First-principles data

r2SCAN+D3(BJ) run on TaTi2Se6 (C2/m) finished: shortest Ti–X distance (X in the first shell) = 2.525 Å, longest Ti bond length in the first coordination shell = 2.588 Å
DFT (PBEsol) run on TiIr2Ga (I4/mmm) finished: electronic DOS in a window of about ±0.2 eV centered on the Fermi energy = 0.254 states/eV per atom, average electron speed at the Fermi level = 7.358 10⁵ m/s, arithmetic mean of the Voigt and Reuss shear moduli = 113.4 GPa, Young's modulus (Voigt–Reuss–Hill average) = 296.2 GPa, elastic stiffness coefficient c11 = 366.4 GPa, elastic stiffness coefficient c12 = 205.1 GPa
HSE06 hybrid DFT run on Ca2C (Fm-3m) finished: theoretical bandgap = 0.85 eV
WC run on TaWNiAl (F-43m) finished: theoretical bandgap = 0.00 eV
r2SCAN meta-GGA run on Cd6Si2NF (Fm-3m) finished: electronic DOS in a window of about ±0.2 eV centered on the Fermi energy = 0.329 states/eV per atom
r2SCAN meta-GGA run on Nb3Pd2 (I4/mmm) finished: formation energy per atom = -0.27 eV/atom
HSE06+D3 run on CH6N4O4 (P21/c), under an applied pressure of 6 GPa finished: V/N = 7.4 Å3/atom [experimental value: CH6N4O4 (P21/c) at ambient pressure: volume 9.09 Å³/atom (296 K, diffraction)]
r2SCAN meta-GGA run on ScCuO3 (Pbcm) finished: crystal density = 4.869 g cm⁻³, average nearest-neighbor distance = 1.881 Å, lattice constant a = 3.467 Å, b-axis lattice constant = 12.01 Å, lattice constant c = 5.129 Å, mean bond length between the Sc site and its 8 nearest neighbours = 2.261 Å